copper stannate (Pmma, No. 51)
functional: rVV10
volume: 12.2 Å3/atom

TiTa$_{3}$C$_{2}$ (P3m1, No. 156)
functional: HSE06
volume: 13.5 Å3/atom

TaVCSi (P$\bar{3}$m1, No. 164)
functional: rMS-RPBEl
volume: 12.5 Å3/atom

Ru2ZrGe (P4/mmm)
functional: HSE06
volume: 15.0 Å3/atom

Pt$_{2}$PdSn (P4/mmm, No. 123)
functional: optB88-vdW
volume: 16.7 Å3/atom

SrCu$_{3}$S$_{4}$ (Cmmm, No. 65)
functional: MACE-MPA-0 (machine-learned potential)
volume: 22.4 Å3/atom

Ag2Ni3Sn2 (R-3m)
functional: AM05
volume: 15.3 Å3/atom

B20 NiSi (P213)
functional: PBEsol
volume: 11.2 Å3/atom
measured: NiSi (Pnma): volume 12.09 Å³/atom (diffraction)

Ca$_{4}$ZnAg (I422, No. 97)
functional: PET-OMat-S (machine-learned potential)
volume: 31.3 Å3/atom

Cu$_{2}$CaGeTe$_{4}$ (I$\bar{4}$2m, No. 121), -0.8% biaxial strain parallel to (100)
functional: LDA
volume: 29.0 Å3/atom

BaCdCu2O4 (Cmmm)
functional: HSE06
volume: 16.1 Å3/atom

Co$_{2}$HfSi$_{2}$ (I4/mmm, No. 139), +0.75% biaxial strain parallel to (100)
functional: CHGNet 0.3.0 (machine-learned potential)
volume: 13.3 Å3/atom